{"formula": "rhombohedral AgAlS₂", "sg": "R3m", "xc": "DFT-HSE06", "computed band gap [eV]": 2.71, "expt.": "AgAlS2 (I-42d): band gap = 3.19 eV (single crystal, 300 K, thermoreflectance)"}
{"formula": "TiVMoPt", "sg": "F-43m", "xc": "DFT-HSE06", "computed band gap [eV]": 0.00}
{"formula": "tetragonal SnSi₂", "sg": "I-4m2", "case": "+1% biaxial strain in the (001) plane", "xc": "B3LYP", "computed band gap [eV]": 1.46}
{"formula": "orthorhombic BaCaBeSb₂", "sg": "Cmc2₁", "xc": "DFT-HSE06", "computed band gap [eV]": 0.66}
{"formula": "trigonal Ca₂SF₂", "sg": "P-3m1", "case": "+1.5% shear strain between [0001] and [1-100]", "xc": "DFT-HSE06", "computed band gap [eV]": 4.76}
{"formula": "CuAgIn2Se4", "sg": "I-4", "xc": "DFT-r2SCAN", "remark": "doubtful: the gap is so narrow that the bands may be crossed or inverted", "computed band gap [eV]": 0.11, "expt.": "CuAgIn2Se4 (alloy, I-42d): band gap = 1.09 eV (film, 300 K, optical transmission)"}
{"formula": "GaSc2In2N5", "sg": "C2/m", "xc": "GW (G₀W₀@r²SCAN)", "computed band gap [eV]": 2.28}
{"formula": "LaBrI2", "sg": "Cmcm", "xc": "B3PW91", "computed band gap [eV]": 3.73}
{"formula": "rhombohedral Ca₂Zn₃Se₅", "sg": "R3m", "xc": "DD-r²SCANH+SOC", "computed band gap [eV]": 2.82}
{"formula": "stannite Ag₂CdSnS₄", "xc": "sX-LDA", "computed band gap [eV]": 1.12}
{"formula": "rhombohedral CdIn₂HfO₆", "sg": "R3", "xc": "DD-r²SCANH", "computed band gap [eV]": 4.34}
{"formula": "trigonal SnB₂O₃F₂", "sg": "P31m", "xc": "r²SCAN+rVV10", "computed band gap [eV]": 4.99, "expt.": "band gap = 5.1 eV (powder, UV-vis reflectance)"}